First-principles data

Formula  Space group  Method  Cell volume per atom [Å3/atom]  lab value
Bi2Pd  Fm-3m  r²SCAN+SOC  26.5  Bi2Pd (I4/mmm): volume = 24.46 Å³/atom (diffraction)